Simulation summary

Q: What does DFT-r2SCAN give for hexagonal PbCuY (P6_3mc)?
A: The formation energy is -0.51 eV per atom.

Task: estimate the HSE (33% exact exchange) defect energies in mass action result for GaP grown at 1000 °C with anion share 0.45, incorporating 35% GaAs and 10^19.3 zinc atoms per cm³.
Answer: log₁₀ of the free-hole density nh in cm⁻³ 19.30 and supersaturation in energy terms -0.221 eV

Task: estimate the DFT-r2SCAN result for LaNi4Al (Cmmm).
Answer: volume 14.6 Å³ per atom

Measurements on NiMgGe (Pnma) find a volume of 15.25 Å³/atom (293 K, diffraction).
Task: estimate the DFT-r2SCAN result for orthorhombic NiMgGe (Pnma).
Answer: volume 14.9 Å³ per atom

Q: What does optB86b-vdW give for rhombohedral Al3GaP2Se2 (R3m)?
A: The crystallographic density Dx is 3.37 g/cc and the decomposition energy ΔEd (compound minus competing phases) is 35 meV atom⁻¹.

Q: What does DFT-r2SCAN give for a (001) slab of tetragonal Pt3ScGe (P4mm) (remark: on the ScPt side of (001), nearest to Pt)?
A: The r2SCAN dissociative adsorption energy of CH4 (adjacent fragments) is -1.02 eV.

As measured, BN (cubic, F-43m) has an electron affinity of -0.3 eV.
Q: What does HSE06, with the vacuum from r²SCAN+rVV10 give for a (0001) slab of hexagonal BN (boron nitride) (P-6m2)?
A: The ionization energy (HSE06) is 6.59 eV and the depth of the HSE06 conduction band edge below the vacuum level at the most stable surface is 0.89 eV.

Task: estimate the HSE06 with charge correction, with the valence edge from PBE+U shifted to HSE06 result for the Sr–O complex in 10-nm-thick Ga17In19N36.
Answer: trap level above the valence band edge 0.3959 eV

Q: What does our DFT code (r²SCAN) give for GaAs grown in a hydrogen ambient (10^−4 bar, 1000 °C, anion share 0.37) with Zn at a doping level of 10^18.07 cm⁻³ and given a post-growth anneal at 600 °C?
A: The log₁₀ of the free-hole density nh in cm⁻³ is 18.01, the log10 of the number of compensating elementary charges per cm³ is 12.43, the base-10 logarithm of the equilibrium solubility in cm⁻³ is 20.68 and the supersaturation in energy terms is -1.31 eV.

Q: What does DFT-PBE give for cubic Ac3Ca (Pm-3m)?
A: The decomposition energy ΔEd (compound minus competing phases) is 16 meV atom⁻¹.

Q: What does DFT-PBE give for a (100) slab of cubic Co3Si (Pm-3m)?
A: The surface energy per unit area is 2.16 J m⁻².

Task: estimate the VASP (PBEsol) result for ZnTe:P (N_P = 10^16.89 cm⁻³, T_growth = 1000 °C, anion share = 0.31).
Answer: log₁₀ of the free-hole density nh in cm⁻³ 18.61, acceptor depth 0.0447 eV, base-10 logarithm of the equilibrium solubility in cm⁻³ 20.28 and supersaturation in energy terms -1.25 eV

Experiment gives Y2S3 (P21/m) a formation enthalpy of -1180 kJ/mol (298 K).
Q: What does r²SCAN+rVV10 give for Y2S3 (Pnma)?
A: The formation energy is -2.43 eV per atom.

Q: What does DFT-HSE06 give for trigonal SnGd2I2 (P-3m1)?
A: The Eg (HSE06) is 0.22 eV.

Task: estimate the HSE (33% exact exchange) defect energies in mass action result for SnSe:Na (N_Na = 10^20.15 cm⁻³, T_growth = 490 °C, anion share = 1).
Answer: log₁₀ of the free-hole density nh in cm⁻³ 20.15, base-10 logarithm of the equilibrium solubility in cm⁻³ 19.58 and supersaturation in energy terms 0.204 eV

Q: What does VASP (PBE+U) give for Au(100)|NiO|NiO|NiO at +0.2% strain?
A: The workfunction is 3.94 eV, the ordering energy (ΔE_ord) is 60.1 meV and the work of separation is 0.397 J m⁻².